According to r²SCAN+rVV10, a (10-11) slab of W₃Te₄ in R-3 has a work function of 4.99 eV.
According to DFT (r2SCAN), Mg₃Pt₃Au₂B in Pmc2₁ has a shear modulus of 40 GPa and a Young's modulus of 109 GPa.
According to r²SCAN+U, Ca₇Fe₈BTe₈O₄₈ in P1 has a density of 4.60 g/cm³ and an energy above competing phases of 69 meV/atom.
At the DFT (r2SCAN) level, a (100) slab of ZnTiN₂ (zinc titanium nitride) in Pna2₁ (remark: on (100), next to N and Ti) shows a barrier to splitting adsorbed H2 in r2SCAN of 0.21 eV, a transition-state energy for splitting H2 in r2SCAN of -0.17 eV and an energy of H2's fragments side by side in r2SCAN of -1.09 eV.
At the DFT (r2SCAN) level, HfSnS3 in Pnma shows a calculated band gap of 1.42 eV.
According to r²SCAN+U, K₂CuV₂O₆(O₂) in Pc has a calculated band gap of 1.52 eV.
According to hybrid DFT (HSE06), LiCoAl₂ in Fm-3m has a calculated band gap of 0.00 eV.
Experimentally, Li2ZnGeS4 (Pc) has a volume of 19.84 Å³/atom (296 K, diffraction). At the DFT (r2SCAN) level, Li₂ZnGeS₄ in Pc shows a volume of 20.1 Å³/atom.
According to DFT (r2SCAN), a (100) slab of BeSiN₂ (beryllium silicon nitride) in P4₁2₁2 has an ionization potential of 5.81 eV.
According to DFT-PBEsol, LiGeB₆ in Cmce has a magnetic moment of 0.00 μB/atom.
At the DFT (r2SCAN) level, a (10-11) slab of CaMn₂As₂ in P-3m1 shows a surface energy of 0.62 J/m2.
According to DFT (r2SCAN), Ni₄₃Au₁₄BeSi in P3 has a formation energy of 0.03 eV/atom.
According to a learned potential, Reuss's bound at 300 K, on a structure that the potential relaxed and DFT didn't, Hf15NbGe16 in Cm has a Reuss bulk modulus at 300 K by a learned potential of 137.3 GPa.
At the DFT (r2SCAN) level, the (2-1-16) surface of ilmenite-type CaPbO3 in R-3 shows a surface energy of 1.06 J/m2.
According to DFT (r2SCAN), Co₁₆B₁₅ in Cm (remark: the magnetic order is undecided) has a largest atomic moment of 0.83 μB, a magnetisation of 0.00 T, a size of the spin polarisation at Fermi level of 0.00 % and a lead of parallel spins over the best other order of -6 meV per magnetic atom.
At the r²SCAN+rVV10 level, Zn₂Ni(BF₄)₂F₆ in R-3 shows a density of 3.74 g/cm³, an energy above competing phases of 1 meV/atom and a cohesive energy of 4.34 eV/atom.